Calculated properties

| formula | space group | case | functional | remark | result | lab value |
|---|---|---|---|---|---|---|
| SnSiO₄ | Cmmm | pressure: 8 GPa | DFT-PBE | - | lattice parameter a 6.255 angstrom; unit cell dimension b 6.412 angstrom; lattice parameter c 2.951 angstrom; crystallographic density D_x 5.914 g/cm^3; average nearest-neighbor distance ⟨d_NN⟩ 1.833 angstrom; shortest Sn–X distance (X in the first shell) 2.018 angstrom | - |
| Bi₂TaSbO₈ | Pmmm | - | DFT-PBE | - | V/N 14.6 Å^3/atom | - |
| zinc-blende SnGe | - | - | GFN1-xTB (tight binding) | - | V/N 28.3 Å^3/atom | - |
| PbCdS₂ | R3m | keeping the PbCdSe₂ lattice | HSE06@PBE | - | calculated E_g 2.00 eV | - |
| Cs₂SiF₆ | Fm3̄m | - | DFT-PBE | without LO-TO splitting | top zone-centre optical mode 682 1/cm | highest zone-centre phonon = 723 cm⁻¹ (powder, infrared absorption in Nujol mull) |
| LiCuO₂ | P3m1 | - | revPBE | - | DOS within ~0.2 eV of E_F 1.059 states/eV per atom; average Fermi velocity 1.270 10⁵ m/s | - |
| Cd2ZnTe3 | I-4m2 | -1% uniaxial strain along [001] | bond-order (force field) | without LO-TO splitting | top zone-centre optical mode 235 1/cm | - |
| CdZn6Se3Te4 | R3m | - | DFT-r2SCAN | - | V/N 26.9 Å^3/atom | - |